InPt$_{2}$Y(100) in P2$_{1}$/m, 10.5 Å film by WC => WF 3.4 eV
Rh2PdZn3 in P4/mmm by LDA => electronic density of states near the Fermi level (within about 0.2 eV) 0.429 states/eV per atom
O$_{2}$SeSr$_{4}$Te in Amm2 by PBEsol => electron effective mass 0.29 m_0
AcCsS$_{2}$(11$\bar{2}$0) in R3m, 8.8 Å film by HSE06 => E$_{vac}$ − E$_{CBM}$ 1.4 eV
SnSiGe4C2 in Pm by PBEsol (remark: doubtful) => electronic density of states near the Fermi level (within about 0.4 eV) 0.285 states/eV per atom
Cr$_{2}$GdSi$_{2}$(100) in I4/mmm, 7.6 Å film by rev-vdW-DF2+U (remark: doubtful) => magnetization M 1.7 μB/atom
hcp Ag in P63/mmc, Cu substituting for Ag, 1 in 36 by AM05 => electronic density of states near the Fermi level (within about 0.4 eV) 0.289 states/eV per atom
HfN$_{3}$Y$_{2}$(10$\bar{1}$0) in P$\bar{3}$m1, 8.6 Å film by BEEF-vdW => electronic density of states near the Fermi level (within about 0.2 eV) 0.317 states/eV per atom
Bi$_{2}$PdY(100) in P4/nmm, 6.9 Å film by PBEsol => mean NN distance 2.945 Å, film thickness t from the outermost nuclear positions 5.168 Å, shortest interatomic distance 2.699 Å
Fe2IrAl3 in P4/mmm by MACE-MPA-0 (machine-learned potential) => C44 128.7 GPa, VRH Poisson's ratio 0.235, speed of sound (longitudinal, polycrystalline) 5.937 km/s, speed of sound (shear waves, polycrystal) 3.494 km/s, elastic Debye temperature θ$_{D}$ 498.1 K
In$_{5}$Ti$_{2}$Zr in I4/mmm, neutral titanium vacancy, 32-atom cell, from the pure elements by r²SCAN+SOC (remark: doubtful: it includes the strain energy of another functional's geometry) => ΔE$_{f}$ 1.1 eV
Al$_{5}$Si(10$\bar{1}$0) in P$\bar{6}$2m, 12.7 Å film by HSE06 => computed band gap 0.0 eV
BiO$_{3}$Y(0001) in R$\bar{3}$, 9.8 Å film by HSE06 => computed band gap 3.9 eV [expt.: BiO3Y (defective fluorite-type cubic, Fm-3m): smallest direct gap 3.6 eV (film, spectroscopic ellipsometry and optical transmission)]
CaLa$_{3}$Te$_{4}$ in P6$_{3}$/mmc, neutral lanthanum self-interstitial, 64-atom cell by HSE06 => electronic density of states near the Fermi level (within about 0.4 eV) 0.508 states/eV per atom
AuNbRh(110) in I4mm, 9.5 Å film by PBEsol => surface formation energy 1.8 J/m2
FeMoV$_{6}$ in Pm$\bar{3}$, neutral iron vacancy, 32-atom cell by r2SCAN => average nearest-neighbor outward relaxation at the defect site 0.063 Å, maximum host-atom displacement 0.069 Å